First-principles data

With PBEsol, we obtain for the (100) surface of Sc3CoC4 in Immm (3.4 Å film) a work function of 3.2 eV.

With PBE, we obtain for a (110) film of Nb (thickness ~9 Å, W replacing the outermost Nb atoms) a density of states within about 0.2 eV of the Fermi level of 0.869 states/eV per atom.

With PBE, we obtain for a neutral O vacancy (next to 1 Cd and 3 Mn) in Cd2Mn3O8 in P63mc (26-atom cell) a mean outward shift of the defect site's first shell of neighbours of -0.082 Å and a largest shift of a host atom of 0.326 Å.

Calculations on the rock salt SeSn (110) surface (d_slab = 14.7 Å) with PBE yield a theoretical band gap of 0.0 eV. Experimentally, bulk SeSn (orthorhombic GeSe-type, Pnma) has a band gap of 0.92 eV.

Calculations on P at the Se position (P_Se) in hafnium selenide (HfSe₂) in P3̄m1 ((0001)-oriented, in-plane biaxial strain of -0.75%, 1 of 18 sites doped) with rev-vdW-DF2 (remark: doubtful: it includes the strain energy of another functional's geometry) yield a substitution energy of 1.7 eV.

With PET-OMat-S (machine-learned potential), we obtain for TiWRu₂ intermetallic in P4/mmm an energy of formation of -0.3 eV/atom.

With PBE, we obtain for a neutral O vacancy in stishovite (SiO2) in P42/mnm (24-atom cell) a mean outward shift of the defect site's first shell of neighbours of -0.042 Å and a largest shift of a host atom of 0.084 Å.

Calculations on AsC₂NbTa₂ in Pm with r2SCAN yield a lattice constant a of 5.703 Å, a lattice constant b of 2.980 Å, a lattice constant c of 5.834 Å, a density of 10.60 g/cm³, a mean distance to the nearest neighbour of 2.218 Å and a mean distance from As to its 5 nearest neighbours of 2.659 Å.